Calculated properties

Task: estimate the optB88-vdW result for ordered W0.25Mo0.75Te2 (Imm2, No. 44) (biaxially strained by -3.6% in the (001) plane, cell otherwise fixed).
Answer: direction-averaged hole mass mh (harmonic mean) 0.619 mₑ

Task: estimate the PET-MAD-S 1.6 (machine-learned potential) result for Ge2BiSb3S8 (C222).
Answer: formation energy from the elements -0.18 eV/atom

Task: estimate the DFT-PBEsol result for ordered Si0.5Ge0.5 (R-3m, No. 166) (uniaxial [11-20] strain of +2%).
Answer: lowest q = 0 optical phonon frequency ν_opt (minus sign if imaginary) 78.81 cm-1

Task: estimate the DFT-PBE result for GaAlAsSb (Pmm2, No. 25).
Answer: lowest q = 0 optical phonon frequency ν_opt (minus sign if imaginary) 65.34 cm-1

Q: What does MACE-MPA-0 (machine-learned potential) give for ordered Ta0.5Nb0.5Ir (P4/mmm, No. 123) (under biaxial strain of +0.8% in the (001) plane) (remark: without LO-TO splitting)?
A: The maximum zone-center phonon frequency (no LO-TO splitting) is 193 cm-1.

Q: What does DFT-PBEsol give for a 2D slab of TaWMoS6 (isotropic in-plane strain of +2.4%) (remark: without LO-TO splitting)?
A: The maximum zone-center phonon frequency (no LO-TO splitting) is 405 cm-1.

Task: estimate the MACE-MPA-0+D3(BJ) (machine-learned potential) result for Ba2GaTaN4 (P4mm, No. 99).
Answer: C44 34.28 GPa

Task: estimate the rigid-ion Morse (force field) result for Ca2TiSnO6 (P4/mmm).
Answer: GH 99.33 GPa, Hill-averaged Young's modulus 248.6 GPa, C11 301.8 GPa, C12 96.34 GPa, C13 98.91 GPa and C33 308.7 GPa

Task: estimate the DFT-PBEsol result for Mn2CoO3 (Immm) (-2.4% biaxial strain in the (001) plane, other dimensions held).
Answer: computed band gap 0.00 eV

Task: estimate the DFT-PBEsol result for Ru3Co6Ag5 (P3m1, No. 156) (constrained to the Ru3Co6Cu5 lattice) (remark: doubtful).
Answer: avg. NN distance rNN 2.423 Å and mean bond length between the Ag site and its 12 nearest neighbours 2.603 Å

Task: estimate the DFT-PBEsol result for ThCd2 (P6/mmm, No. 191) (remark: doubtful).
Answer: DOS within ~0.2 eV of EF 0.833 states/eV per atom and average band velocity magnitude at EF 4.349 10⁵ m/s

Task: estimate the DFT-PBE result for a 2D slab of Zr2S2SeTe.
Answer: lattice parameter a 3.781 Å, unit cell dimension b 6.558 Å, avg. NN distance rNN 2.645 Å, thickness between the outermost atoms 3.294 Å, minimum first-shell distance around Zr 2.550 Å and distance from Zr to its farthest first-shell neighbor 2.938 Å

Task: estimate the DFT-r2SCAN result for CdI2-type FeBr2.
Answer: DOS within ~0.4 eV of EF 0.709 states/eV per atom and maximum atom-resolved spin moment 3.485 μB
Experiment gives it an ordered moment of 4.4 μB (CdI2-type, for Fe).

Q: What does MACE-MPA-0 (machine-learned potential) give for HfGe3O8 (P2, No. 3)?
A: The formation energy from the elements is -2.21 eV/atom.

Q: What does DFT-PBEsol give for NiAs-type NiBi (P63/mmc) (+2% uniaxial strain along [0001])?
A: The DOS within ~0.2 eV of EF is 0.632 states/eV per atom, the average band velocity magnitude at EF is 6.309 10⁵ m/s, the E_strained − E_unstrained is 2.010 meV atom⁻¹ and the applied uniaxial stress (σ > 0 for tension) is 1.641 GPa.

Q: What does rigid-ion Morse (force field) give for MnO (R-3m, No. 166) (uniaxial [11-20] strain of +1%) (remark: doubtful)?
A: The E_strained − E_unstrained is 0.638 meV atom⁻¹ and the applied uniaxial stress (σ > 0 for tension) is 1.857 GPa.